Calculated properties

Sr₂BaS₃ (P3̄m1, no. 164), neutral v_Ba, 24-atom host supercell by r2SCAN -> avg. 1NN radial relaxation around the defect (+ outward, − inward) 0.131 angstrom, maximum host-atom displacement 0.132 angstrom
SrTcO3 (C2/m), (100) surface, 6.1 Å film by BLYP -> electron affinity χ 2.27 eV
CuAu I, Ag_Au, dopant: Ag, 25% by r2SCAN -> a 2.836 angstrom, c-axis length 3.604 angstrom, average bond length at the dopant site (12 nearest neighbors) 2.743 angstrom, atomic volume change ΔΩ/Ω_0 -0.265 %
Ag₅PS₄Cl₂ (Cm, no. 8), neutral v_Ag (3-fold site), 36-atom host supercell by r2SCAN -> avg. 1NN radial relaxation around the defect (+ outward, − inward) -0.129 angstrom, maximum host-atom displacement 0.655 angstrom
CoFe₆, thin (112̄0)-oriented layer, parent-cubic {321} orientation, thickness of about 10 Å, with replacement of the outermost iron by ruthenium by HSE06 -> total magnetic moment per atom 2.51 μB/atom
RhZn2Al6 (P31m), neutral Zn-on-Al antisite (13-fold site), 27-atom cell, from the pure elements by HSE06 (remark: doubtful: it includes the strain energy of another functional's geometry) -> formation energy E_f 0.16 eV
DyIr2Si2 (I4/mmm) by PBEsol -> a 4.041 angstrom, c-axis length 9.895 angstrom; vs measured: a = 4.029, c = 9.856 Å
SnMoW (I4/mmm, no. 139), neutral v_Sn, 30-atom host supercell by HSE06 -> density of states within about 0.4 eV of the Fermi energy 0.366 states/eV per atom
ZrTaS₄ (P2/m, no. 10), P_S (next to 2 Ta and 1 Zr), 1 out of 16 by r2SCAN+D3(BJ) -> a 5.840 angstrom, length of lattice vector b 3.506 angstrom, c-axis length 6.111 angstrom, average bond length at the dopant site (3 nearest neighbors) 2.482 angstrom, atomic volume change ΔΩ/Ω_0 0.121 %
Pt₃B (P222₁, no. 17), Al_B, 1 out of 8 by r2SCAN -> density of states within about 0.4 eV of the Fermi energy 0.455 states/eV per atom
AlBN₂ (Pc, no. 7), (010) face, 11.3 Å slab by HISS -> calculated E_g^dir 5.248 eV
PdAu2Sn2Sb2 (C2/m), (110) surface, 7.9 Å film by AM05 (remark: doubtful: it includes the strain energy of another functional's geometry) -> surface energy σ 0.69 J/m²
Sc5In2AlN8 (C222) by HSE06 -> calculated widest DOS gap near the Fermi level E_F 1.926 eV, calculated gap between the highest occupied and lowest unoccupied levels 1.926 eV
GaRuSc (P6̄2m, no. 189), neutral Ga_Sc, 27-atom host supercell by r2SCAN -> density of states within about 0.4 eV of the Fermi energy 0.486 states/eV per atom
HfNi₆Ge₄ (P6̄m2, no. 187), Cu_Ni (11-fold site), 1 out of 18 by r2SCAN -> density of states within about 0.4 eV of the Fermi energy 0.470 states/eV per atom
Ga₂IrTi₅ (I4/mmm, no. 139), neutral Ga_Ti (next to 2 Ga, 4 Ir and 8 Ti), 32-atom host supercell by HSE06 -> density of states within about 0.4 eV of the Fermi energy 0.506 states/eV per atom
PbPtHf, thin (110)-oriented layer, approximately 11 Å thick, with Si on the outermost Pb sites by PBEsol -> mean nearest-neighbor separation 2.634 angstrom, thickness d from the bottommost to the topmost atom 8.820 angstrom, distance from a substituted site to the nearest host atom in the film 2.501 angstrom
Ir₅Ru (P4/mmm, no. 123), (110) face, 5.7 Å slab by mBEEF -> calculated band gap 0.00 eV
Sc₅AsSe₄ (Immm, no. 71), neutral v_Se (site 1 of 2), 30-atom host supercell by r2SCAN -> avg. 1NN radial relaxation around the defect (+ outward, − inward) -0.015 angstrom, maximum host-atom displacement 0.066 angstrom
inverse spinel dicobalt titanate (Imma, no. 74) by PBEsol (remark: not the ground state) -> calculated gap between the highest occupied and lowest unoccupied levels 0.000 eV
In₆P₂AsSb₃ (Pm, no. 6), neutral Sb_In (site 6 of 6), relative to the pure elements, supercell of 24 atoms by PBEsol -> formation energy E_f 1.30 eV
MoNbSe₂Te₂ (P6̄m2, no. 187), neutral Mo_Te, relative to the pure elements, supercell of 24 atoms by r2SCAN+rVV10 -> formation energy E_f 3.73 eV
Sn₃Ti₂S₄Se₆ (Cm, no. 8), 2D form, 1-layer slab by HISS (remark: doubtful) -> E_vac − E_VBM 6.64 eV
Cu₃MnSr₂As₄ (P4̄m2, no. 115) by AM05 (remark: not the ground state) -> density of states within about 0.4 eV of the Fermi energy 0.344 states/eV per atom, spin polarization ratio near the Fermi energy -12.37 %, maximum spin magnetic moment on a single atom 3.809 μ_B
In₂AuBaGe (I4mm, no. 107), neutral v_Au, relative to the pure elements, supercell of 25 atoms by PET-OMat-S (machine-learned potential) -> formation energy E_f 1.34 eV
Al₅InP₂As₄ (P1, no. 1), neutral Al_As (site 1 of 4), 24-atom host supercell by r2SCAN+D3(BJ)-ATM (remark: doubtful: the moment doesn't fit the electron count, so bands are partly filled on this k-mesh) -> calculated widest DOS gap near the Fermi level E_F 0.542 eV, calculated gap between the highest occupied and lowest unoccupied levels 0.000 eV
Sr2AgGa (Amm2) by r2SCAN -> a 4.745 angstrom, length of lattice vector b 4.608 angstrom, c-axis length 11.53 angstrom
GaAl2P2As (Cm), neutral Cu interstitial, 36-atom cell, from the pure elements by TM (remark: doubtful: it includes the strain energy of another functional's geometry) -> formation energy E_f 1.79 eV
Fe₁₁Si₅ (Pm3̄m, no. 221), Ni_Fe (next to 3 Fe and 5 Si), 1 out of 22 by MACE-MPA-0 (machine-learned potential) -> ΔE_sub 0.00 eV
niobium digermanide (P3₂12, no. 153), Au_Ge, 1 out of 18 by MS1 (remark: doubtful: it includes the strain energy of another functional's geometry) -> ΔE_sub 0.65 eV
orthorhombic platinum monosilicide, Pd_Si, 1 out of 16 by PBEsol -> ΔE_sub 0.26 eV
Rh₃Nb (Pm3̄m, no. 221), (111) face, 6.7 Å slab by HSE12+SOC -> calculated band gap 0.00 eV